DFT results

| formula | symmetry | case | functional | remark | result | expt. |
|---|---|---|---|---|---|---|
| monoclinic Co$_{2}$Cu$_{2}$AlGaAs$_{2}$ | Pm, #6 | m/n superlattice, m = 1, n = 1 | SevenNet-l3i5 (machine-learned potential) | doubtful: it relaxed to a cell whose proportions differ from the given one's by over 8% | shear modulus (Hill average) 29.34 GPa; Young's modulus (Hill average) 81.22 GPa; highest zone-centre vibration of the computed cell 317.1 cm⁻¹ | - |
| orthorhombic TaVNb$_{2}$As$_{2}$P$_{2}$ | Pmm2, #25 | m/n superlattice, m = 1, n = 1 | PET-OMAD-S (machine-learned potential) | - | shear modulus (Hill average) 93.73 GPa; Young's modulus (Hill average) 237.9 GPa | - |
| zinc-blende GaP | F-43m | - | PET-OMat-S+D3(BJ) (machine-learned potential) | - | shear modulus (Hill average) 51.21 GPa; Young's modulus (Hill average) 127.2 GPa; elastic constant C11 129.0 GPa; elastic constant C12 58.58 GPa; elastic constant C44 65.80 GPa; Poisson's ratio (Hill average) 0.242 | shear modulus 56 GPa (polycrystal, 298 K), Young's modulus 140 GPa, C11 140.5 GPa (298 K), C12 63 GPa (zincblende), C44 70.5 GPa (cubic, single crystal), Poisson's ratio 0.31 (single crystal) |
| diamond-cubic germanium | - | - | GGA-PBE | - | shear modulus (Hill average) 44.64 GPa; Young's modulus (Hill average) 107.6 GPa; elastic constant C11 104.8 GPa; elastic constant C12 38.99 GPa; elastic constant C44 54.75 GPa | shear modulus 52 GPa (diamond cubic, 300 K, square root of c44(c11-c12)/2 from single-crystal constants), Young's modulus 131.9 GPa (298 K), C11 128.5 GPa (single crystal, 298 K, adiabatic), C12 48.3 GPa (single crystal, 298 K, adiabatic), C44 67.08 GPa (single crystal, 300 K) |
| Al4SbAs3 | P3m1 | - | PET-MAD-S 1.6 (machine-learned potential) | - | shear modulus (Hill average) 35.42 GPa; Young's modulus (Hill average) 89.60 GPa; elastic constant C11 112.8 GPa; elastic constant C12 43.14 GPa; elastic constant C13 30.57 GPa; elastic constant C33 138.1 GPa | - |
| Ga2SbAs | P-4m2 | 3 + 3 superlattice | PET-MAD-S 1.6 (machine-learned potential) | - | shear modulus (Hill average) 35.89 GPa; Young's modulus (Hill average) 88.72 GPa; Poisson's ratio (Hill average) 0.236; Vickers hardness (empirical estimate) 5.419 GPa; longitudinal speed of sound in a polycrystal 4.380 km/s; transverse speed of sound in a polycrystal 2.574 km/s | - |
| alpha-beryllium bromide | - | - | r2SCAN+rVV10 | - | shear modulus (Hill average) 7.70 GPa; Young's modulus (Hill average) 19.04 GPa; Poisson's ratio (Hill average) 0.237 | - |
| monoclinic InBAl$_{2}$Sb$_{2}$AsP | Pm, #6 | m/n superlattice, m = 2, n = 2 | MACE-MPA-0 (machine-learned potential) | - | shear modulus (Hill average) 24.13 GPa; Young's modulus (Hill average) 64.36 GPa | - |
| Ge2SSe | Cm | - | PET-MAD-S 1.6 (machine-learned potential) | doubtful: it relaxed to a cell whose proportions differ from the given one's by over 8% | shear modulus (Hill average) 19.51 GPa; Young's modulus (Hill average) 47.48 GPa; highest zone-centre vibration of the computed cell 241.7 cm⁻¹; Poisson's ratio (Hill average) 0.217; longitudinal speed of sound in a polycrystal 3.377 km/s; transverse speed of sound in a polycrystal 2.030 km/s | - |
| Ti2W2CN | Imm2 | - | PET-OMAD-S (machine-learned potential) | - | shear modulus (Hill average) 94.56 GPa; Young's modulus (Hill average) 248.1 GPa; highest zone-centre vibration of the computed cell 718.0 cm⁻¹; Poisson's ratio (Hill average) 0.312; longitudinal speed of sound in a polycrystal 5.575 km/s; transverse speed of sound in a polycrystal 2.916 km/s | - |
| 1T-hafnium diselenide | - | - | PET-OMAD-S+D3(BJ) (machine-learned potential) | - | shear modulus (Hill average) 32.72 GPa; Young's modulus (Hill average) 78.45 GPa; elastic constant C11 109.7 GPa; elastic constant C12 22.44 GPa; elastic constant C13 16.12 GPa; elastic constant C33 71.31 GPa | - |
| tetragonal ordered InP$_{0.5}$Sb$_{0.5}$ | P$\bar{4}$m2, #115 | - | GGA-PBEsol | - | shear modulus (Hill average) 24.38 GPa; Young's modulus (Hill average) 63.31 GPa; elastic constant C11 89.93 GPa; elastic constant C12 25.55 GPa; elastic constant C13 40.95 GPa; elastic constant C33 75.60 GPa | - |
| orthorhombic SnPbGeSi | Pmm2, #25 | m/n superlattice, m = 1, n = 1 | SevenNet-0 (machine-learned potential) | - | shear modulus (Hill average) 13.20 GPa; Young's modulus (Hill average) 36.45 GPa; highest zone-centre vibration of the computed cell 309.4 cm⁻¹ | - |
| tetragonal Co$_{2}$NiPtCu$_{4}$ | P4mm, #99 | m/n superlattice, m = 1, n = 1 | PET-OMat-S (machine-learned potential) | - | shear modulus (Hill average) 69.98 GPa; Young's modulus (Hill average) 184.3 GPa; elastic constant C11 286.0 GPa; elastic constant C12 89.32 GPa; elastic constant C13 144.5 GPa; elastic constant C33 191.6 GPa | - |
| tetragonal La$_{2}$AlGaO$_{6}$ | P4/mmm, #123 | m/n superlattice, m = 1, n = 1 | SevenNet-l3i5 (machine-learned potential) | - | shear modulus (Hill average) 104.2 GPa; Young's modulus (Hill average) 263.3 GPa | - |
| trigonal HfGeSi$_{4}$C$_{6}$ | P3m1, #156 | m/n superlattice, m = 1, n = 1 | PET-OMat-S (machine-learned potential) | - | shear modulus (Hill average) 77.90 GPa; Young's modulus (Hill average) 204.3 GPa; highest zone-centre vibration of the computed cell 887.3 cm⁻¹; Poisson's ratio (Hill average) 0.311 | - |
| rhombohedral Ni$_{3}$SeS | R32, #155 | m/n superlattice, m = 2, n = 2 | PET-OMat-S (machine-learned potential) | - | shear modulus (Hill average) 45.71 GPa; Young's modulus (Hill average) 121.1 GPa; elastic constant C11 195.4 GPa; elastic constant C12 108.4 GPa; elastic constant C13 66.18 GPa; elastic constant C33 174.4 GPa | - |
| trigonal In$_{3}$GaTe$_{2}$S$_{2}$ | P3m1, #156 | - | PET-OMat-S+D3(BJ) (machine-learned potential) | - | shear modulus (Hill average) 14.55 GPa; Young's modulus (Hill average) 37.39 GPa; elastic constant C11 63.81 GPa; elastic constant C12 21.42 GPa; elastic constant C13 13.91 GPa; elastic constant C33 41.95 GPa | - |
| EuIn2Ge2 | P4mm | - | PET-OMat-S (machine-learned potential) | - | shear modulus (Hill average) 16.82 GPa; Young's modulus (Hill average) 43.53 GPa; elastic constant C11 63.71 GPa; elastic constant C12 19.57 GPa; elastic constant C13 22.51 GPa; elastic constant C33 59.77 GPa | - |
| tetragonal Mg$_{2}$Cu$_{2}$SnSb | P$\bar{4}$m2, #115 | m/n superlattice, m = 1, n = 1 | PET-OMat-S (machine-learned potential) | - | shear modulus (Hill average) 32.70 GPa; Young's modulus (Hill average) 84.29 GPa; Poisson's ratio (Hill average) 0.289; longitudinal speed of sound in a polycrystal 4.385 km/s; transverse speed of sound in a polycrystal 2.390 km/s; elastic Debye temperature 291.8 K | - |
| orthorhombic ScVGaAs | Pmn2$_{1}$, #31 | - | PET-OMAD-S (machine-learned potential) | - | shear modulus (Hill average) 57.41 GPa; Young's modulus (Hill average) 148.1 GPa; highest zone-centre vibration of the computed cell 283.8 cm⁻¹ | - |
| monoclinic Ga$_{2}$AlInO$_{6}$ | Cm, #8 | m/n superlattice, m = 1, n = 1 | SevenNet-l3i5 (machine-learned potential) | - | shear modulus (Hill average) 60.85 GPa; Young's modulus (Hill average) 160.3 GPa; highest zone-centre vibration of the computed cell 710.1 cm⁻¹; Poisson's ratio (Hill average) 0.317; longitudinal speed of sound in a polycrystal 6.478 km/s; transverse speed of sound in a polycrystal 3.353 km/s | - |
| Ti4Ta2AlCrC4 | P-6m2 | 1 + 1 superlattice | PET-OMat-S (machine-learned potential) | - | shear modulus (Hill average) 114.2 GPa; Young's modulus (Hill average) 287.9 GPa; highest zone-centre vibration of the computed cell 672.1 cm⁻¹ | - |
| orthorhombic In$_{4}$AsPSb$_{2}$ | P222, #16 | m/n superlattice, m = 3, n = 3 | PET-MAD-S 1.6 (machine-learned potential) | - | shear modulus (Hill average) 22.95 GPa; Young's modulus (Hill average) 59.82 GPa | - |